DFT results

## Mg6ZnO7 (R-3m), at 4 GPa
r2SCAN results
volume: 9.1 Å³ per atom

## Ni<sub>2</sub>CuGa (I-4m2)
LDA results
volume: 11.0 Å³ per atom

## CsK2BiF6 (R3)
HISS+SOC results
calculated band gap: 6.32 eV

## LiZnPO<sub>4</sub> (I-4), +0.5% uniaxial strain along [100]
optB88-vdW+U results
volume: 11.6 Å³ per atom
expt.: unstrained LiZnPO4 (Cc): volume = 11.97 Å³/atom (diffraction)

## TaV<sub>3</sub>Ga<sub>2</sub>C<sub>2</sub> (P3m1)
r2SCAN results
density of states within about 0.2 eV of the Fermi level: 0.547 states/eV per atom

## K2CaTe2 (Ibam)
PBEsol results
lowest optical phonon at the zone centre (negative if imaginary): 26.77 cm⁻¹
mean electronic relative permittivity: 4.031
long-wavelength refractive index (mean over directions): 2.008

## C2H3AgClN (P21/m), at 4.5 GPa
DD-RSH-CAM results
calculated smallest direct gap: 5.475 eV

## FeNi2ZnN (P4/mmm)
HSE12s results
remark: doubtful
largest spin moment on one atom: 3.191 μB

## YGa4N5 (I4/m)
r2SCAN results
hole mass (harmonic mean over directions): 0.458 m_e

## anti-ReO3-type Na<sub>3</sub>N
PBEsol results
lowest optical phonon at the zone centre (negative if imaginary): 96.72 cm⁻¹

## LuCuSnS3 (P21/m)
mTASK results
hole mass (harmonic mean over directions): 0.601 m_e

## ordered ScP<sub>0.25</sub>As<sub>0.75</sub> (Cmmm), -3% uniaxial strain along [010]
HSE06 results
density of states within about 0.2 eV of the Fermi level: 0.082 states/eV per atom
energy relative to the unstrained cell: 12.60 meV/atom
uniaxial stress, positive in tension: -7.105 GPa

## SnPS<sub>3</sub> (R-3), -2% uniaxial strain along [11-20]
rVV10 results
remark: without LO-TO splitting
top optical phonon: 522 cm⁻¹

## MnOsAl (P4/nmm)
HLE17 results
density of states within about 0.2 eV of the Fermi level: 0.994 states/eV per atom

## Rb2TeSOF4 (Cm)
SevenNet-0 (machine-learned potential) results
energy of formation: -1.85 eV per atom

## HgO (P3<sub>2</sub>21), +1.6% uniaxial strain along [0001]
r2SCAN+D3(BJ) results
energy relative to the unstrained cell: 0.667 meV/atom
uniaxial stress, positive in tension: 0.844 GPa

## CaBiBO4 (C2/m)
SevenNet-l3i5 (machine-learned potential) results
lowest optical phonon at the zone centre (negative if imaginary): -29.44 cm⁻¹

## NiC2N2SeS (Cm), +3% uniaxial strain along [010]
TASK results
largest spin moment on one atom: 1.477 μB

## Fe<sub>6</sub>Al<sub>3</sub>VSi<sub>2</sub> (Cmmm), +1.6% uniaxial strain along [001]
r2SCAN results
longest distance from Al to its first shell of neighbours: 2.865 Å
mean transverse strain: -0.380 %

## PtS (P4<sub>2</sub>/mmc), -1.5% biaxial strain in the (100) plane
PBEsol results
volume: 18.0 Å³ per atom
expt.: unstrained PtS (P42/mmc): volume = 18.36 Å³/atom (diffraction)

## TiTa2SiC4 (P3m1)
SevenNet-0 (machine-learned potential) results
remark: without LO-TO splitting
top optical phonon: 770 cm⁻¹

## NbCo<sub>2</sub>B<sub>4</sub> (Immm)
PBEsol results
volume: 8.3 Å³ per atom

## RbK3Zn2Se4 (Cm)
PBEsol results
mean electronic relative permittivity: 4.400
long-wavelength refractive index (mean over directions): 2.098

## SrS<sub>3</sub> (Aea2), on the lattice of BaS3
PBEsol+D3(BJ) results
calculated smallest direct gap: 0.841 eV